{"formula": "GeSi13", "sg": "Cm", "case": "under an applied pressure of 1 GPa", "xc": "HSE06@PBE", "calculated bandgap [eV]": 1.10}
{"formula": "niobium tetrafluoride (NbF4)", "sg": "I4/mmm", "xc": "DFT (LDA)", "calculated bandgap [eV]": 0.00}
{"formula": "Sr6Ca6SnSi5", "sg": "P-6", "case": "(0001) in-plane biaxial strain of -1.5%", "xc": "PBE0", "calculated bandgap [eV]": 1.07}
{"formula": "bismuth iridate (Bi2Ir2O7)", "sg": "Fd-3m", "case": "biaxially strained by +1.5% in the (111) plane, cell otherwise fixed", "xc": "DFT (r2SCAN)", "calculated bandgap [eV]": 0.00, "experiment": "unstrained Bi2Ir2O7 (Fd-3m): band gap 0 eV (a metal, no gap)"}
{"formula": "LiAu4", "sg": "Immm", "xc": "hybrid DFT (HSE06)", "calculated bandgap [eV]": 0.00}
{"formula": "LaNi", "sg": "Cmcm", "case": "(001) in-plane biaxial strain of -2%", "xc": "hybrid DFT (HSE06)", "calculated bandgap [eV]": 0.00, "experiment": "unstrained LaNi (Cmcm): band gap 0 eV (a metal, no gap)"}
{"formula": "ScZr4TiGe4", "sg": "P4/m", "case": "in the ScZr4TiSi4 lattice", "xc": "HISS+SOC", "calculated bandgap [eV]": 0.00}
{"formula": "Mg4ScAg5", "sg": "P4/mmm", "xc": "LAK", "calculated bandgap [eV]": 0.00}
{"formula": "Ni3AlGa2", "sg": "P4/mmm", "case": "under an applied pressure of 2.5 GPa", "xc": "WC", "calculated bandgap [eV]": 0.00}
{"formula": "Sr2UCu2S5", "sg": "C2/m", "case": "+2% axial strain in the [001] direction", "xc": "hybrid DFT (HSE06)", "calculated bandgap [eV]": 1.50}
{"formula": "Ti10Mn8FeNi", "sg": "I4/mmm", "xc": "DFT (r2SCAN)", "calculated bandgap [eV]": 0.00}
{"formula": "shcherbinaite (vanadium pentoxide)", "case": "shear strain of +1.5% between the [001] and [010] directions", "xc": "DD-RSH-CAM", "calculated bandgap [eV]": 4.29, "experiment": "unstrained V2O5 (orthorhombic alpha-V2O5, Pmmn): optical gap 2.47 eV (powder, UV-Vis absorption)"}